Simulation summary

## LiBiO3 (R-3)
HSE06@PBE results
calculated E_g: 2.47 eV
observed: LiBiO3 (Pccn): band gap 1.63 eV

## AlBGa2N4 (P3m1), at 8 GPa
HSE06@PBE results
calculated E_g: 4.66 eV

## Al3La3N2O6 (Cm), -3% uniaxial strain along [010]
mBJ results
calculated E_g: 3.54 eV

## barium disilicide (BaSi2) (P6/mmm)
PW91+SOC results
calculated E_g: 0.00 eV
observed: BaSi2 (Pnma): band gap 1.3 eV

## CdGa4O8Zn (F-43m), -3% biaxial strain in the (001) plane
GLLB-SC results
calculated E_g: 3.96 eV

## ordered Mg0.5Zn0.5O (P3m1), P3m1 order with 17% unlike pairs
DFT-PBE results
calculated E_g: 1.42 eV
observed: Mg0.5Zn0.5O (alloy): band gap 4.5 eV (film)

## AgPb4S4Se4 (R3m)
RPBE results
calculated E_g: 0.00 eV

## ordered In0.2Ga0.8Bi (R3m)
DFT (LDA) results
calculated E_g: 0.00 eV

## ZrPtS4 (P2/m), +3% uniaxial strain along [001]
PBE0@PBE results
calculated E_g: 1.83 eV

## Hf2O6PbSn (Amm2), -1% biaxial strain in the (010) plane
HSE06@PBE results
calculated E_g: 3.25 eV

## Nb6BC3 (Amm2)
DFT (LDA) results
calculated E_g: 0.00 eV

## NbO5Ta (P2_1/m), +1.6% biaxial strain in the (001) plane
DFT-PBE results
calculated E_g: 2.33 eV

## ordered CdSe0.5Te0.5 (P-6m2)
revPBE results
calculated E_g: 0.00 eV

## AlN6Sc5 (C2/m)
optB86b-vdW results
remark: doubtful: the gap is so narrow that the bands may be crossed or inverted
calculated E_g: 0.09 eV

## β-sodium disulfide, at 6 GPa
DFT-PBEsol results
calculated E_g: 1.26 eV

## Sr2Bi2O5 (P21/c)
HSE06@PBE results
calculated E_g: 3.17 eV

## ordered W0.75Mo0.25S2 (P-6m2), +2.4% uniaxial strain along [0001]
B3LYP results
calculated E_g: 1.96 eV
observed: W0.75Mo0.25S2 (alloy, P63/mmc): band gap 2.27 eV (1 layer, 300 K, scanning tunnelling spectroscopy)

## ordered Sc0.5In0.5N (R-3m), -1% biaxial strain in the (10-10) plane
WC results
calculated E_g: 1.81 eV

## B5N6Sb (Amm2), on the lattice of AlB5N6
DFT (LDA) results
calculated E_g: 0.00 eV

## MoN2Ti (P3m1)
HSEsol results
calculated E_g: 0.00 eV

## ordered Sn0.125Si0.375Ge0.5 (Amm2)
rSCAN results
calculated E_g: 0.15 eV

## yttrium chromite (YCrO3) (R3c)
DFT-PBE results
calculated E_g: 1.59 eV

## HfPt3Se8 (C2/m)
DFT (LDA) results
calculated E_g: 0.00 eV

## MgO3Zn2 (P3m1)
GW (G0W0 from PBE) results
calculated E_g: 2.94 eV
observed: MgO3Zn2 (alloy, P63mc): band gap 3.99 eV (film, optical transmission)

## ordered Ge0.5Si0.5O2 (P-42_1m)
GW (G0W0 from PBE) results
calculated E_g: 4.99 eV

## Na2SnO2 (P212121)
HSE06@PBE results
calculated E_g: 3.21 eV

## SiO2 (P213)
DFT (LDA) results
calculated E_g: 5.41 eV
observed: SiO2 (phase not stated): band gap 8.8 eV (approximate value)

## Si3Ge2Sn (P3m1), +2.4% biaxial strain in the (10-10) plane
DFT-PBEsol results
calculated E_g: 0.00 eV

## beta-AsLiSe2
hybrid DFT (HSE06) results
calculated E_g: 0.73 eV
observed: band gap 1.06 eV (powder)

## CsHf2InO6 (P4/mmm), at 9 GPa
HSE06@PBE results
calculated E_g: 1.50 eV

## Hf3TiO8 (Amm2)
HSEsol results
calculated E_g: 4.28 eV

## rock-salt CsCl (Fm-3m), at 6 GPa
DFT-PBE results
calculated E_g: 4.96 eV
observed: CsCl (Pm-3m) at ambient pressure: band gap 8.2 eV